Calculated properties

Q: What does r²SCAN give for Ba2Mg3Au2 [C2/m]?
A: The volume per atom is 28.8 Å³ per atom.

Q: What does r²SCAN give for Ta4CoGe [P4/mcc]?
A: The volume per atom is 16.1 Å³ per atom.

Q: What does r²SCAN give for Y4MgAl3 [P4/mmm]?
A: The volume per atom is 24.1 Å³ per atom.

Task: estimate the r²SCAN result for NiPd3Cu4 [P4/mmm].
Answer: volume per atom 12.7 Å³ per atom

Q: What does r²SCAN+rVV10 give for Cs2CaThTe4 [P2/m]?
A: The volume per atom is 41.1 Å³ per atom.

Q: What does r²SCAN give for RbOH [P2_1/m]?
A: The volume per atom is 16.8 Å³ per atom.

Q: What does r²SCAN+rVV10 give for Rb2Er2PaS6 [C2/m]?
A: The volume per atom is 29.1 Å³ per atom.

Q: What does r²SCAN give for La2Ni2Sn [C2/c]?
A: The volume per atom is 22.2 Å³ per atom.

Task: estimate the r²SCAN result for Ti2As [Pnma].
Answer: volume per atom 15.9 Å³ per atom

Q: What does r²SCAN give for Mg3Rh2In7 [C2/c]?
A: The volume per atom is 22.1 Å³ per atom.

Task: estimate the r²SCAN result for ScFe4Zn8 [I4/mmm].
Answer: volume per atom 14.2 Å³ per atom

Q: What does r²SCAN give for CoMn2S4 [Fd-3m]?
A: The volume per atom is 17.3 Å³ per atom.

Task: estimate the r²SCAN+rVV10 result for TlCuOsCl6 [C2].
Answer: volume per atom 26.1 Å³ per atom

Task: estimate the r²SCAN result for FeCo2 [Cmmm].
Answer: volume per atom 11.3 Å³ per atom

In the lab, K3P11 (Pbcn) shows a volume of 26.83 Å³/atom (diffraction).
Task: estimate the r²SCAN+rVV10 result for K3P11 [Pbcn].
Answer: volume per atom 26.5 Å³ per atom

Task: estimate the r²SCAN result for Y5NS4 [I4/mmm].
Answer: volume per atom 20.0 Å³ per atom

Task: estimate the r²SCAN result for Ag(OH)F [P2_12_12_1].
Answer: volume per atom 10.9 Å³ per atom

Q: What does r²SCAN give for La4Rh [Pm]?
A: The volume per atom is 33.3 Å³ per atom.

Q: What does r²SCAN give for Y2NiPt3Ge4 [P-4m2]?
A: The volume per atom is 17.9 Å³ per atom.

Experimentally, SrUO2(SeO3)2 (P-1) has a volume of 16.19 Å³/atom (diffraction).
Q: What does r²SCAN give for SrUO2(SeO3)2 [P-1]?
A: The volume per atom is 16.5 Å³ per atom.

Q: What does r²SCAN give for Ni4IrCu3 [P2/c]?
A: The volume per atom is 11.4 Å³ per atom.

Q: What does r²SCAN give for WFe5 [P4/mmm]?
A: The volume per atom is 12.2 Å³ per atom.

Task: estimate the r²SCAN result for Sr2AuSi3 [Fmmm].
Answer: volume per atom 23.6 Å³ per atom

Experimentally, C10H12N2 (Cc) has a volume of 8.86 Å³/atom (100 K, diffraction).
Q: What does r²SCAN+rVV10 give for C10H12N2 [Cc]?
A: The volume per atom is 8.5 Å³ per atom.